Crystal  Space group  System  observed  Theory  Result
Mn2Fe5Al  P4/mmm  -  -  r2SCAN  calculated density 7.09 g/cm^3; energy above the lowest-energy combination of other phases 77 meV/atom; atomization energy per atom 4.20 eV/atom; DOS at E_F 0.45 per eV per atom
LaPd2Si2  C2/c  -  -  r2SCAN, from the Fermi surface  average plasma frequency ω_p 3.63 eV
Hf2Sn  P63/mmc  -  -  r2SCAN  calculated density 12.35 g/cm^3; energy above the lowest-energy combination of other phases 65 meV/atom; atomization energy per atom 5.65 eV/atom; DOS at E_F 0.30 per eV per atom
(CH7N4)2(C3H2N8)  P21  -  -  r2SCAN  optical permittivity ε_opt 2.56; frequency of the lowest Γ-point optical mode 21 cm-1; highest Γ-point phonon frequency including LO–TO splitting 3591 cm-1; mean wavenumber of the polar vibrational modes 63 cm-1
LuIr7  Fm-3m  -  -  r2SCAN, from the optical spectrum  intraband plasma frequency 7.32 eV
Bi2OS2  P4/nmm  -  -  r2SCAN+rVV10  lattice thermal conductivity κ_a at room temperature from r2SCAN BTE calculations 3.90 W/m-K; κ_ph(300 K) parallel to b from the Peierls–Boltzmann equation at the r²SCAN level 3.90 W/m-K; c-axis lattice thermal conductivity at room temperature from the Boltzmann transport equation with r2SCAN 0.95 W/m-K; r2SCAN BTE mean free path Λ_50 at 50% thermal conductivity accumulation at room temperature 9.5 nm; average LTC at room temperature excluding isotope scattering, from r2SCAN Boltzmann transport calculations 2.92 W/m-K; four-phonon contribution to the total scattering rate of heat-carrying phonons at room temperature (BTE, r2SCAN) 9.5 %
Zr6RuO  P-1  -  -  r2SCAN  shear modulus G 65 GPa; E 168 GPa
14H-silicon carbide  -  (11-20) surface plane  SiC (phase not stated): mean surface energy 2.8 J/m² (ceramic)  r2SCAN  surface energy 3.10 J m⁻²
Pd6Ag3Sn  C2/m  -  -  r2SCAN  compression modulus 149 GPa
cadmium pyrotantalate (Cd2Ta2O7)  Fd-3m  -  -  r2SCAN  lattice thermal conductivity κ_a at room temperature from r2SCAN BTE calculations 2.00 W/m-K; κ_ph(300 K) parallel to b from the Peierls–Boltzmann equation at the r²SCAN level 2.00 W/m-K; c-axis lattice thermal conductivity at room temperature from the Boltzmann transport equation with r2SCAN 2.00 W/m-K; r2SCAN BTE mean free path Λ_50 at 50% thermal conductivity accumulation at room temperature 2.1 nm; average LTC at room temperature excluding isotope scattering, from r2SCAN Boltzmann transport calculations 2.01 W/m-K; four-phonon contribution to the total scattering rate of heat-carrying phonons at room temperature (BTE, r2SCAN) 31.0 %
Fe8Si  I4/mmm  (110) surface plane  -  r2SCAN  surface energy 2.22 J m⁻²
brannerite-type CuV2O6  C2/m  -  -  HSE06, on the structure from r2SCAN+U  optical permittivity ε_opt 5.16
CoPt3  Pm-3m  -  saturation moment per atom 0.61 μB  r2SCAN  net spin moment 0.77 μB per atom
simple cubic barium bismuthate  -  (100) surface plane  -  r2SCAN  work function φ 4.76 eV
V6RhSi  Pm-3  -  -  r2SCAN+rVV10  average volume per atom 13.0 Å^3/atom
CaBr4  P-1  (010) surface plane  -  r2SCAN  surface energy 0.14 J m⁻²